DFT results

Calculations on the neutral point defect V_Si (site 1 of 4) in GeN8Si4Sn (Pm) (28-atom host supercell) with HSE06+D3(BJ) yield a theoretical largest Eg near the Fermi energy of 1.006 eV, a theoretical energy gap between occupied and unoccupied states of 0.925 eV, a total spin moment per cell of 4 Bohr magnetons and a largest on-site spin moment of 0.630 Bohr magnetons.
Calculations on the point defect P_O (next to 1 Al and 2 Ga) in AlGaO3 (Cm) (8.33% P substitution) with HSE06@PBE (remark: doubtful) yield a theoretical largest Eg near the Fermi energy of 1.667 eV. When AlGaO3 (alloy, R-3c) is measured, the band gap is 6.45 eV (film, XPS energy-loss onset).
With HSEsol, we obtain for an atomically thin sheet of BiSbTe3 a theoretical largest Eg near the Fermi energy of 1.172 eV and a theoretical energy gap between occupied and unoccupied states of 1.172 eV.
Calculations on the neutral point defect Sn_Cd in CdO3Sn (C2/m) (30-atom host supercell) with DFT (PBEsol) yield a theoretical largest Eg near the Fermi energy of 0.522 eV and a theoretical energy gap between occupied and unoccupied states of 0.522 eV. Experiment gives undoped CdO3Sn (Pnma) a band gap of 3.0 eV (powder).
With mBJ, we obtain for AlN2Sc (Cm) (+1.5% in-plane biaxial strain, (10-10)-oriented (pseudocubic {211})) a theoretical largest Eg near the Fermi energy of 4.142 eV and a theoretical energy gap between occupied and unoccupied states of 4.142 eV.
Calculations on MnO3Ti-II with DFT (PBEsol) yield a theoretical largest Eg near the Fermi energy of 0.834 eV and a theoretical energy gap between occupied and unoccupied states of 0.834 eV.
With r2SCAN+D3(BJ), we obtain for the neutral point defect V_Sb (6-fold site) in orthorhombic Sb2Se3 (40-atom host supercell) a theoretical largest Eg near the Fermi energy of 0.947 eV and a theoretical energy gap between occupied and unoccupied states of 0.000 eV. Experimentally, undoped Sb2Se3 (Pnma) has a band gap of 1.18 eV (298 K).
Calculations on the neutral point defect V_Ga in GaO4ScZn (R3m) (28-atom host supercell) with DFT (PBE) yield a theoretical largest Eg near the Fermi energy of 2.921 eV and a theoretical energy gap between occupied and unoccupied states of 0.000 eV.
Calculations on the point defect I_Te (site 4 of 4) in Ge4SeSnTe4 (Cm) (1 of 12 replaced) with BLYP yield a theoretical largest Eg near the Fermi energy of 0.592 eV and a theoretical energy gap between occupied and unoccupied states of 0.000 eV.
With DFT-LDA, we obtain for the point defect Ge_P (site 3 of 3) in Al2As3Ga4P3 (P3m1) (1 of 9 replaced) a theoretical largest Eg near the Fermi energy of 0.732 eV and a theoretical energy gap between occupied and unoccupied states of 0.000 eV.
With r2SCAN meta-GGA, we obtain for Sn substituting for As (site 1 of 4) in Al8As7Sb (C2) (14.3% Sn) a theoretical largest Eg near the Fermi energy of 1.040 eV and a theoretical energy gap between occupied and unoccupied states of 0.000 eV.
With HSE06@PBE, we obtain for the neutral point defect V_Se (site 3 of 3) in SSe3W2 (P3m1) (24-atom host supercell) a theoretical largest Eg near the Fermi energy of 1.115 eV and a theoretical energy gap between occupied and unoccupied states of 1.115 eV.